Formula; Space group; Case; measured; Theory; Remark; Result
Na₂HCl; R-3m, rhombohedral; ε_biax = +0.5% in the (10-10) plane; -; PBE; -; atomic volume 19.2 A^3/atom
cubic perovskite strontium hafnate; -; under uniaxial strain of +1.6% in the [110] direction; SrHfO3 (Pnma): band gap = 6.1 eV (film, spectroscopic ellipsometry); HSE06@PBE; -; theoretical minimum direct band gap 5.733 eV
Zr₂CN; R-3m, rhombohedral; ε_biax = +2% in the (0001) plane; -; PBEsol; -; atomic volume 12.6 A^3/atom
Ba₃HfTi₂O₉; P4/mmm, tetragonal; -; -; PBEsol; -; formation energy per atom -3.33 eV/atom
InGaN2; P3m1; +1% uniaxial strain along [0001], other dimensions held; -; PBEsol; -; "average distance from each atom to its closest neighbor 2.017 Å; shortest N–X distance (X in the first shell) 1.936 Å; distance from nitrogen to the furthest atom in its first coordination sphere 2.181 Å"
Mn₃Ag₂Cu; P3m1, trigonal; -; -; PET-OMat-S (machine-learned potential); -; lowest zone-center optical phonon frequency (negative if imaginary) 22.95 1/cm
ScBa₂BiO₆; P4/mmm, tetragonal; -; -; SevenNet-0 (machine-learned potential); -; "VRH shear modulus G 67.77 GPa; Young's modulus (Voigt–Reuss–Hill average) 168.3 GPa; ν (Hill average) 0.241; vL (polycrystal) 5.459 km s⁻¹; polycrystalline shear wave velocity 3.187 km s⁻¹; θD^el 421.7 K"
GaAl₄As₅; Cm, monoclinic; -; -; GFN1-xTB (tight binding); without LO-TO splitting; ω_max(Γ) 351 1/cm
PdFe; Pm-3m, cubic; -; -; PBE; not the ground state; atomic volume 14.2 A^3/atom
WMo₃; P2/m, monoclinic; -; -; SevenNet-l3i5 (machine-learned potential); -; lowest zone-center optical phonon frequency (negative if imaginary) 108.8 1/cm
CdCoTi₂O₆; Pmc2₁, orthorhombic; -; -; PBE+U; -; "unit-cell parameter a 7.597 Å; b lattice parameter 5.318 Å; unit cell dimension c 5.367 Å"
LiSrNiF₆; P-31c, trigonal; -; -; r²SCAN; -; total magnetic moment per atom 0.33 μB per atom